Compound, Space group, System, Method, Remark, Bulk elastic modulus [GPa], expt.
Mg₅InGa, P4/mmm, -, PBEsol, -, 42, -
InZrF₅, Imm2, -, PBEsol, -, 24, -
ScGaCO, R3̄m, -, PBEsol, -, 176, -
GeSi₂, C2/m, -, PET-OMAD-S (machine-learned potential), -, 80, -
RuLiZn₂, P4/mmm, -, HSE06, -, 121, -
MgCd2Zn2Se5, Imm2, -, r2SCAN, -, 56, -
In₃GaSeS₃, Pm, -, PBEsol, doubtful: it relaxed to a cell whose proportions differ from the given one's by over 8%, 34, -
SnZrI₄Cl₂, P1̄, -, PBEsol, -, 13, -
Y₂ZnSb, Amm2, -, PBEsol, -, 74, -
Hf2AuNi, Amm2, -, SevenNet-0 (machine-learned potential), -, 140, -
TaNbC, P31m, -, PBEsol, -, 271, -
YTiPt₄Al₂, P6̄m2, -, PBEsol, -, 163, -
Ba₃Mg₃Sb₂AsH₃, R3, -, PET-MAD-S 1.6 (machine-learned potential), -, 35, -
Cs₅AuBr₄, I4/mmm, -, PBEsol, -, 12, -
Cd₃Zn₄Se₇, R3m, -, PET-OMat-S (machine-learned potential), -, 49, -
B19 MoRh, Pmma, -, PET-OMAD-S (machine-learned potential), -, 248, -
rutile-type magnesium dihydride, -, at 3 GPa, PBEsol, -, 63, "MgH2 (TiO2 type, P42/mnm) at ambient pressure: bulk modulus = 45 GPa"
InAlBAs₃, Pmn2₁, -, PBEsol, -, 76, -
Ba₂Ca₄HfO₈, I4/mmm, -, revPBE0+SOC, -, 90, -
B1 lithium hydride, -, -, LDA, -, 41, bulk modulus = 32.35 GPa (from measured elastic constants)
SrHOI, P6₃mc, -, PBEsol, -, 34, -
Nb3Bi, Pm-3n, -, PBEsol, -, 175, -
Au₂CdSiSe₂STe, Cm, -, PBEsol, -, 36, -
TaTiHf4Si4, P4/m, -, PBEsol, -, 164, -